DFT results

HfSiC2 (space group P63mc, hexagonal), uniaxially strained by -3% along [11-20] by CHGNet 0.3.0 (machine-learned potential) → energy relative to the unstrained cell 7.954 meV/atom, uniaxial stress, positive in tension -6.825 GPa
L12 MgAg3 (space group Pm-3m) by GGA-PBEsol → density of states within about 0.2 eV of the Fermi level 0.283 states/eV per atom, mean Fermi velocity 12.68 10⁵ m/s
Al2S2Se (space group P-3m1, trigonal) by PBE+D3(BJ) → bulk modulus 37 GPa
Ta2Zr3MoC6 (space group P3m1, trigonal) by r2SCAN meta-GGA → formation energy -0.79 eV per atom
Y2Bi2Se3Te3 (space group Cm, monoclinic), (100)-plane biaxial strain: -4.5% by r2SCAN+D3(BJ) → longest distance from Te to its first shell of neighbours 3.231 Å, strain normal to the (100) plane 3.265 %
ordered SbTe0.5Se0.5 (space group P3m1, trigonal), (0001)-plane biaxial strain: +1% by HSEsol (remark: doubtful: the step to a band edge, which was taken from another method's bands, may not hold here) → theoretical band gap 0.20 eV
PdNiSi (space group P3m1, trigonal), uniaxially strained by +0.5% along [1-100] by GGA-PBEsol → density of states within about 0.2 eV of the Fermi level 0.498 states/eV per atom, energy relative to the unstrained cell 0.117 meV/atom, uniaxial stress, positive in tension 0.491 GPa
MgCdAlGa3O8 (space group R3m, rhombohedral) by GGA-PBEsol → formation energy -2.18 eV per atom
Ga3Al2Sb5 (space group R3m), at 6 GPa by BLYP (remark: doubtful: the gap is so narrow that the bands may be inverted) → electron effective mass 0.02 electron masses
AlTaO4 (space group I41/amd) by MACE-MPA-0 (machine-learned potential) → volume 11.0 Å³ per atom; vs measured: AlTaO4 (C2/m): volume 11.73 Å³/atom (diffraction)
RbCa4AsO3 (space group P-6m2, hexagonal), constrained to the KCa4AsO3 lattice by r2SCAN meta-GGA → electron effective mass 0.43 electron masses
NiZrNb2O8 (space group P2, monoclinic) by r2SCAN meta-GGA → magnetic moment 0.17 μB per atom
Ga2InBAs4 (space group Pm), +3.6% biaxial strain in the (001) plane by r2SCAN meta-GGA → volume 22.8 Å³ per atom
wurtzite gallium monoarsenide (space group P63mc, hexagonal), -2.25% [11-20] uniaxial strain, lateral dimensions fixed by DFT-LDA → theoretical band gap 0.48 eV; vs measured: unstrained GaAs (cubic, F-43m): band gap 1.42 eV (direct)
FeRhPtAl (space group Pmmm, orthorhombic), uniaxially strained by +1% along [010] by PET-OMat-S (machine-learned potential) → energy relative to the unstrained cell 0.733 meV/atom, uniaxial stress, positive in tension 1.663 GPa
Fe3NiB2 (space group Cmcm, orthorhombic) by PET-OMat-S (machine-learned potential) → formation energy -0.28 eV per atom
BaSrHf2O6 (space group Pmm2, orthorhombic), uniaxially strained by +3.6% along [001] by GGA-PBE → volume 14.9 Å³ per atom
Sc2Se2Te, sheet by HSE06 hybrid DFT (remark: doubtful) → ionization energy 5.70 eV
InAlPAs (space group P3m1) by GGA-PBEsol → theoretical band gap 0.67 eV
Ta2MoSi6 (space group I4/mmm, tetragonal) by MACE-MPA-0 (machine-learned potential) → elastic constant C44 146.8 GPa, Poisson's ratio (Hill average) 0.226, longitudinal speed of sound in a polycrystal 6.964 km/s, transverse speed of sound in a polycrystal 4.144 km/s, elastic Debye temperature 565.0 K
MnP-type nickel monosilicide (space group Pnma, orthorhombic), (010)-plane biaxial strain: -1% by GGA-PBEsol → volume 11.7 Å³ per atom; vs measured: unstrained NiSi (Pnma): volume 12.09 Å³/atom (diffraction)
GeZr4O10 (space group I4/mmm, tetragonal), at a pressure of 12 GPa by GGA-PBEsol → lattice constant a 3.497 Å, lattice constant c 24.77 Å, density 6.549 g/cm³, mean distance to the nearest neighbour 2.135 Å, shortest distance from O to its first shell of neighbours 2.102 Å, longest distance from O to its first shell of neighbours 2.519 Å
RuNi (space group P4/mmm, tetragonal) by r2SCAN meta-GGA → volume 12.1 Å³ per atom
ordered Zr0.5Ti0.5O2 (space group I-4m2, tetragonal), (001)-plane biaxial strain: -1% by GGA-PBEsol (remark: without LO-TO splitting) → highest zone-center phonon 677 cm⁻¹; vs measured: unstrained Zr0.5Ti0.5O2 (alloy, Pbcn): highest zone-centre phonon 799 cm⁻¹ (Raman spectroscopy)
ZnSnN2 (space group R3m), +0.75% biaxial strain in the (11-20) plane by GGA-PBE → energy relative to the unstrained cell 1.061 meV/atom, mean in-plane stress, positive in tension 1.743 GPa
B2 ruthenium monoaluminide, (001)-plane biaxial strain: -1.2% by revTPSS → lowest optical phonon at the zone centre (negative if imaginary) 333.4 cm⁻¹
Sc2Zn3Sb4 (space group P-43m, cubic), at a pressure of 1 GPa by DFT-LDA → volume 27.0 Å³ per atom
PdSe2 (space group Pa-3), +2.4% uniaxial strain along [001], other dimensions held by rev-vdW-DF2 → density of states within about 0.4 eV of the Fermi level 0.568 states/eV per atom, energy relative to the unstrained cell 3.380 meV/atom, uniaxial stress, positive in tension 2.209 GPa
ordered Ta0.5Nb0.5N (space group Imm2, orthorhombic) by GGA-PBE → lattice constant a 2.955 Å, lattice constant b 5.780 Å, lattice constant c 5.117 Å, density 11.47 g/cm³, mean distance to the nearest neighbour 2.233 Å
beta-trisilicon tetranitride (space group P63/m, hexagonal), uniaxially strained by +3% along [0001] by GGA-PBEsol → uniaxial stress, positive in tension 13.65 GPa
ordered Cd0.5Zn0.5Te (space group P3m1, trigonal), (0001)-plane biaxial strain: -1.5% by bond-order (force field) (remark: without LO-TO splitting) → highest zone-center phonon 230 cm⁻¹
TaNbO5 (space group P21/m, monoclinic) by RPBE → theoretical smallest direct gap 2.117 eV